DFT results

DFT-PBE predicts that double perovskite Ba2ZnMoO6 (at 4 GPa) has a volume of 13.4 Å^3/atom.
DFT-PBE predicts that tetragonal BaCu2As2 (I4/mmm) has a volume of 21.2 Å^3/atom.
rev-vdW-DF2 predicts that cubic titanium (Im-3m) has a volume of 16.9 Å^3/atom. Measurements on it find a volume of 17.68 Å³/atom (298 K, diffraction).
GFN1-xTB (tight binding) predicts that orthorhombic TaNbW2Se8 (Pmm2) (-0.8% biaxial strain in the (010) plane) has a volume of 18.2 Å^3/atom.
DFT-PBEsol predicts that orthorhombic PdAuSn8 (C222) (+2% biaxial strain in the (001) plane) has a volume of 24.7 Å^3/atom.
DFT-r2SCAN predicts that TiWAgCu2 (I4mm) has a volume of 14.5 Å^3/atom.
PET-OMat-S (machine-learned potential) predicts that monoclinic IrCoNi2Si4 (Pm) (+1.2% biaxial strain in the (001) plane) has a volume of 12.8 Å^3/atom.
DFT-PBEsol gives rhombohedral Sn2Si3CGe4 (R3m) a volume of 21.7 Å^3/atom.